{"formula": "TiPtSe₄", "sg": "#10", "xc": "LDA", "formation energy [eV per atom]": -0.69}
{"formula": "YScInN₃", "sg": "#156", "xc": "PBE", "calculated band gap [eV]": 0.96}
{"formula": "SrAg4PBi", "sg": "R3m", "xc": "PBE", "remark": "doubtful: it includes the strain energy of another functional's geometry", "formation energy [eV per atom]": -0.20}
{"formula": "Ni₂SiO₅", "sg": "#36", "xc": "PBE+U", "lattice constant a [Å]": 14.34, "lattice constant b [Å]": 5.027, "lattice constant c [Å]": 5.197}
{"formula": "auricupride (AuCu₃)", "case": "+2.25% shear, axes [110] and [001]", "xc": "PBEsol", "density of states within about 0.2 eV of the Fermi level [states/eV per atom]": 0.280, "mean Fermi velocity [10⁵ m/s]": 8.411, "energy relative to the unstrained cell [meV/atom]": 1.518, "shear stress [GPa]": 1.738}
{"formula": "Sr₂HfSnO₆", "sg": "#225", "xc": "r²SCAN", "hole mass (harmonic mean over directions) [m_e]": 1.215}
{"formula": "BaIn₂SnO₆", "sg": "#123", "xc": "PBEsol", "density [g/cm³]": 6.786, "mean distance to the nearest neighbour [Å]": 2.226, "lattice constant a [Å]": 4.152, "lattice constant c [Å]": 8.257, "mean distance from the In site to its 6 nearest neighbours [Å]": 2.078}
{"formula": "zinc blende ZnS", "xc": "PBEsol", "energy relative to the P63mc structure [meV/atom]": -0.52}
{"formula": "KBaTiNbO₆", "sg": "#216", "xc": "mBJ", "calculated band gap [eV]": 2.51}
{"formula": "PdPbBi", "sg": "#107", "xc": "optB88-vdW", "formation energy [eV per atom]": -0.14}
{"formula": "NbTi₃Si₂Ge₂", "sg": "#47", "xc": "PBEsol", "density of states within about 0.2 eV of the Fermi level [states/eV per atom]": 0.614}
{"formula": "face-centered cubic gold", "xc": "PET-OMat-S (machine-learned potential)", "bulk modulus [GPa]": 132, "measured": "bulk modulus = 166 GPa (298 K)"}
{"formula": "lanthanum disulfide", "sg": "#129", "case": "lattice fixed to that of ErS₂", "xc": "PBEsol", "mean distance to the nearest neighbour [Å]": 2.715, "mean distance from the La site to its 9 nearest neighbours [Å]": 2.816}
{"formula": "Zn3O2S", "sg": "Imm2", "case": "at 12 GPa", "xc": "PBE", "remark": "doubtful", "hole mass (harmonic mean over directions) [m_e]": 0.381}
{"formula": "B₂NSb", "sg": "#12", "xc": "rev-vdW-DF2", "formation energy [eV per atom]": 0.08}
{"formula": "C15 TiCo₂", "sg": "#227", "xc": "PBEsol", "density of states at the Fermi level [states/eV per atom]": 1.438}
{"formula": "zirconium tetraiodide", "sg": "#215", "xc": "GW (G₀W₀@PBE)", "calculated band gap [eV]": 4.44}
{"formula": "HfMoP₂", "sg": "#44", "case": "uniaxial [001] strain of -2.4%", "xc": "LDA (VWN)", "remark": "doubtful", "density of states within about 0.2 eV of the Fermi level [states/eV per atom]": 0.186}
{"formula": "ordered W₀.₅Mo₀.₅O₃", "sg": "#11", "case": "P21/m site ordering, fraction of unlike pairs = 33%", "xc": "PET-OMAD-S (machine-learned potential)", "remark": "doubtful: it includes the strain energy of another functional's geometry", "energy relative to the P21/m order with 0% unlike pairs [meV/atom]": -0.568}
{"formula": "Ba₂SbNbS₆", "sg": "#164", "xc": "PBEsol", "formation energy [eV per atom]": -1.22}
{"formula": "Y2GaAl3N6", "sg": "P3m1", "xc": "PET-OMAD-S+D3(BJ) (machine-learned potential)", "lowest optical phonon at the zone centre (negative if imaginary) [cm⁻¹]": 77.17}
{"formula": "Li₃Al₂Sb₂", "sg": "#12", "xc": "PBEsol", "density of states within about 0.2 eV of the Fermi level [states/eV per atom]": 0.266}
{"formula": "RbSbP₂", "sg": "#227", "xc": "SevenNet-l3i5 (machine-learned potential)", "bulk modulus [GPa]": 115}
{"formula": "ordered GaTe₀.₂₅Se₀.₇₅", "sg": "#156", "case": "uniaxial [0001] strain of -0.5%", "xc": "SevenNet-0+D3(BJ) (machine-learned potential)", "volume [Å³ per atom]": 25.8}
{"formula": "FeCoTe₂", "case": "free-standing 2D crystal", "xc": "PBEsol", "remark": "doubtful", "density of states within about 0.2 eV of the Fermi level [states/eV per atom]": 0.680}
{"formula": "Ba₂LaNbSe₆", "sg": "#12", "xc": "SevenNet-l3i5 (machine-learned potential)", "volume [Å³ per atom]": 31.1}
{"formula": "TaV₃O₈", "sg": "#47", "xc": "PET-OMat-S (machine-learned potential)", "remark": "without LO-TO splitting", "highest zone-center phonon [cm⁻¹]": 832}
{"formula": "ordered Sn₀.₁₂₅Si₀.₈₇₅", "sg": "#25", "case": "lattice fixed to that of GeSi₇", "xc": "PBE", "lowest optical phonon at the zone centre (negative if imaginary) [cm⁻¹]": 66.18}
{"formula": "zinc telluride", "sg": "#186", "case": "under 2 GPa pressure", "xc": "PET-MAD-S 1.6+D3(BJ) (machine-learned potential)", "volume [Å³ per atom]": 27.0, "measured": "ZnTe (F-43m) at ambient pressure: volume = 28.22 Å³/atom (diffraction)"}
{"formula": "Pb₂ZrSnO₆", "sg": "#107", "case": "(001) plane strained biaxially by +1%", "xc": "MACE-MPA-0 (machine-learned potential)", "energy relative to the unstrained cell [meV/atom]": 1.955, "mean in-plane stress, positive in tension [GPa]": 2.128}
{"formula": "α-aluminum phosphate", "xc": "PBE", "volume [Å³ per atom]": 13.7, "measured": "volume = 12.89 Å³/atom (diffraction)"}
{"formula": "CsGeI2Br", "sg": "Pmmm", "xc": "PET-OMat-S (machine-learned potential)", "volume [Å³ per atom]": 40.8}